Calculated properties

Ca2LiNaSbP [Pm, #6]
functional: HSEsol
remark: doubtful
hole mass (harmonic mean over directions): 1.173 m_e

Ga5InSb6 [P3m1, #156]
functional: HSE06
theoretical band gap: 0.41 eV

Zn5CdS5Se [P3m1, #156]
functional: PBEsol
elastic constant C13: 45.04 GPa
elastic constant C33: 135.6 GPa
elastic constant C44: 24.58 GPa
Poisson's ratio (Hill average): 0.321
longitudinal speed of sound in a polycrystal: 4.936 km/s
transverse speed of sound in a polycrystal: 2.534 km/s

Li2CaOTe [P4/mmm]
functional: SevenNet-l3i5 (machine-learned potential)
energy of formation: -1.70 eV/atom

In9Al3Ru4 [P1, #1]
functional: SevenNet-l3i5 (machine-learned potential)
remark: without LO-TO splitting
top optical phonon: 341 cm-1

Sn3Ge7 [R3m]
functional: MS-PBEl
remark: doubtful: it includes the strain energy of another functional's geometry
energy of formation: 0.08 eV/atom

Zn5BeSSe5 [Pm, #6]
functional: PBEsol
transverse speed of sound in a polycrystal: 2.518 km/s
elastic Debye temperature: 304.0 K

CuTiZr2 [P4/mmm, #123], +1% biaxial strain in the (100) plane
functional: SCAN
theoretical band gap: 0.00 eV

Rb2YBiTe4 [P2/m]
functional: vdW-DF-C09
energy of formation: -1.09 eV/atom

AlGa3P2As2 [Pmm2, #25], at 0.5 GPa
functional: HSE06
volume: 21.5 Å³/atom

CuNiRuTa [Pmmm, #47]
functional: r2SCAN+rVV10
remark: doubtful
mean Fermi velocity: 3.642 10⁵ m/s

Li2GeMoN4 [I-4], +1% biaxial strain in the (001) plane
functional: HSE06
strain normal to the (001) plane: -0.932 %

LaInRb2I6 [R3, #146], at 1 GPa
functional: r2SCAN
lattice constant a: 8.972 Å
lattice constant c: 20.06 Å
density: 4.225 g/cm³
mean distance to the nearest neighbour: 3.255 Å
mean distance from the La site to its 6 nearest neighbours: 3.152 Å

SrBaPH [P63mc, #186]
functional: PBEsol
static permittivity: 13.8

PdSn2 [Fm-3m], -3% uniaxial strain along [001]
functional: revTPSS
volume: 22.2 Å³/atom
measured: unstrained PdSn2 (I41/acd): volume 21.37 Å³/atom (diffraction)

Pt2As [Immm, #71], on the lattice of Ni2As
functional: HSEsol
theoretical band gap: 0.00 eV

BaH4O2BrCl [Cm, #8]
functional: HSE06
mean electron mass: 0.50 m_e

NaB2NbO6 [R-3, #148]
functional: N12
energy of formation: -2.50 eV/atom

AgMg2AlS4 [I-42m]
functional: PBEsol
elastic Debye temperature: 306.9 K

Ti4Se5Te3 [P3m1]
functional: r2SCAN+rVV10
density: 5.512 g/cm³
mean distance to the nearest neighbour: 2.643 Å
lattice constant a: 3.583 Å
lattice constant c: 26.26 Å
mean distance from the Ti site to its 6 nearest neighbours: 2.654 Å

PtCo2Ni [P4/mmm, #123]
functional: r2SCAN+rVV10
net moment: 1.27 μB/atom

TiSc4O8 [C2/m, #12], -0.75% biaxial strain in the (010) plane
functional: r2SCAN
remark: without LO-TO splitting
top optical phonon: 720 cm-1

Zn3CdS3Te [Cm, #8]
functional: r2SCAN
energy of formation: -0.76 eV/atom

ScGaInP3 [P63mc, #186]
functional: r2SCAN+rVV10
volume: 23.9 Å³/atom